## MoAg [Cmmm, No. 65], ε_biax = -1.2% in the (010) plane
LAK results
density of states within about 0.2 eV of the Fermi level: 0.733 states/eV per atom
mean Fermi velocity: 5.553 10⁵ m/s

## zinc(II) chloride (ZnCl2) [R-3m, No. 166]
PBE+U results
theoretical smallest direct gap: 4.120 eV

## LiAg2Cd [Fm-3m, No. 225]
PBEsol results
remark: without LO-TO splitting
highest zone-center phonon: 311 cm⁻¹

## In3AlN4 [P3m1, No. 156]
MACE-MPA-0 (machine-learned potential) results
volume: 14.7 Å³ per atom

## In2Ga2AlAs5 [R3m], +1% uniaxial strain along [1-100]
PBE results
lattice constant a: 4.215 Å
lattice constant c: 51.33 Å
density: 4.894 g/cm³
mean distance to the nearest neighbour: 2.524 Å
shortest distance from As to its first shell of neighbours: 2.471 Å
longest distance from As to its first shell of neighbours: 2.673 Å

## HS [P41212, No. 92]
rev-vdW-DF2 results
volume: 15.6 Å³ per atom

## Sr2ZrTiO6 [Pmm2, No. 25]
HSE06 results
theoretical band gap: 3.87 eV

## Cr2V2O7 [Ima2, No. 46]
r²SCAN results
largest spin moment on one atom: 3.630 μB

## RhCo2 [C2/m, No. 12]
MACE-MPA-0 (machine-learned potential) results
bulk modulus: 212 GPa

## MnHgS2 [P-4m2]
PBE results
remark: not the ground state
shear modulus (Hill average): 15.93 GPa
Young's modulus (Hill average): 43.63 GPa
elastic constant C11: 83.07 GPa
elastic constant C12: 36.11 GPa
elastic constant C13: 49.10 GPa
elastic constant C33: 66.42 GPa

## MgHg3O4 [Pm, No. 6]
SevenNet-0+D3(BJ) (machine-learned potential) results
shear modulus (Hill average): 10.32 GPa
Young's modulus (Hill average): 29.87 GPa
Poisson's ratio (Hill average): 0.448
longitudinal speed of sound in a polycrystal: 3.513 km/s
transverse speed of sound in a polycrystal: 1.083 km/s
elastic Debye temperature: 144.9 K

## frankdicksonite (barium difluoride)
revPBE results
remark: without LO-TO splitting
highest zone-center phonon: 224 cm⁻¹
experiment: highest zone-centre phonon 240.9 cm⁻¹ (fluorite, single crystal, 300 K, Raman spectroscopy)

## NaGaSe2 [I4/mcm, No. 140]
LDA results
theoretical band gap: 1.46 eV

## Ga2Se2Te [R3m, No. 160]
LDA results
lowest optical phonon at the zone centre (negative if imaginary): -34.47 cm⁻¹

## CdHgSe2 [P-4m2, No. 115]
PBE results
bulk modulus: 44 GPa

## Y4Mn3Ga16 [P4/mmm, No. 123]
PBE results
largest spin moment on one atom: 2.230 μB

## Al2O3 [R-3], -3% biaxial strain in the (0001) plane
PBEsol results
electron effective mass: 0.40 electron masses

## Ta2NbCo9 [P-3m1, No. 164]
r²SCAN results
volume: 11.7 Å³ per atom

## cubic strontium titanium trioxide [Pm-3m, No. 221], starting symmetry: Pmmm
GW (G0W0@PBE) results
theoretical smallest direct gap: 3.664 eV
experiment: smallest direct gap 3.75 eV (cubic perovskite)

## alpha-LiSiNO, uniaxially strained by -1.2% along [010]
PBE results
volume: 10.0 Å³ per atom

## TaNbP2 [C2, No. 5], ε_biax = -1% in the (010) plane
LDA results
volume: 15.1 Å³ per atom

## AlTaAs2I2 [Pm], at 1 GPa
PET-MAD-S 1.6+D3(BJ) (machine-learned potential) results
volume: 25.9 Å³ per atom

## Cd3HgTe4 [P-43m], -1% biaxial strain in the (001) plane
LDA results
volume: 33.0 Å³ per atom

## V2WMoS8 [Pmm2, No. 25], +1.5% biaxial strain parallel to (010), zero out-of-plane strain
PBE+D3(BJ) results
energy relative to the unstrained cell: 5.387 meV/atom
mean in-plane stress, positive in tension: 3.623 GPa

## Ba2HgB2O6 [R-3m, No. 166]
r²SCAN results
theoretical band gap: 1.95 eV

## LaScO3 [P3m1]
PBEsol results
electron effective mass: 1.01 electron masses

## FeCr2CSn [P4/mmm, No. 123]
PBE results
formation energy: 0.04 eV per atom

## WTiS2Se2 [P3m1, No. 156]
GFN1-xTB (tight binding) results
remark: doubtful: it relaxed to a cell whose proportions differ from the given one's by over 8%
volume: 17.4 Å³ per atom

## In3P2Sb [I-4m2, No. 119]
HSE06 results
theoretical band gap: 0.54 eV

## WMoSe4, freestanding sheet, uniaxially strained in-plane by -0.75%, normal to a shortest lattice vector
Stillinger-Weber (force field) results
energy relative to the unstrained cell: 0.627 meV/atom
uniaxial stress, positive in tension: -0.861 N/m

## SiGeN2O [Cc], +2% uniaxial strain along [100]
PBE results
theoretical smallest direct gap: 3.469 eV

## Sn2GeSi7 [R3m, No. 160], ε_biax = +3% in the (0001) plane
r²SCAN results
theoretical band gap: 0.00 eV